C3H6O2 (P21/c): calculated and measured properties

### Volume
| source | value | notes |
|---|---|---|
| r2SCAN+rVV10 | 8.2 Å³/atom | calculated |
| lab | 9.15 Å³/atom | diffraction |